Computed values

crystal & symmetry & case & theory & volume [Å³ per atom] & lab value \\
\hline
B1 table salt & - & - & PBE+D3(BJ) & 22 & volume 22.42 Å³/atom (295 K, diffraction) \\
LuScInN$_3$ & I4mm, tetragonal & - & PET-MAD-S 1.6 (machine-learned potential) & 12 & - \\
InAuPdAg & P3m1 & - & DFT-r2SCAN & 21 & - \\
LaRhSi$_3$ & I4mm, tetragonal & - & MACE-MPA-0 (machine-learned potential) & 18 & - \\
NaN3 & R-3m & at 2.5 GPa & DFT-r2SCAN & 13 & - \\
ordered Si$_{0.5}$Ge$_{0.5}$ & P$\bar{6}$m2, hexagonal & +1.2% biaxial strain in the (0001) plane & DFT-r2SCAN & 22 & - \\
WRuCuAl$_5$ & P4/mmm, tetragonal & - & DFT-r2SCAN & 14 & - \\
PbTiO3 & P4mm & +1.5% biaxial strain in the (001) plane & DFT-PBEsol & 12 & unstrained PbTiO3 (P4mm): volume 12.63 Å³/atom (diffraction) \\
scheelite-type PWO & I4$_1$/a, tetragonal & - & DFT (LDA) & 14 & volume 14.91 Å³/atom (1 K, diffraction) \\
rock-salt YS & Fm-3m & at 0.5 GPa & PET-OMAD-S (machine-learned potential) & 20 & YS (Fm-3m) at ambient pressure: volume 20.65 Å³/atom (diffraction) \\
TiW$_2$ & I4/mmm, tetragonal & - & DFT-PBEsol & 16 & - \\
GaAl$_2$P$_3$ & I$\bar{4}$m2, tetragonal & -0.8% uniaxial strain along [001] & r2SCAN+D3(BJ) & 20 & - \\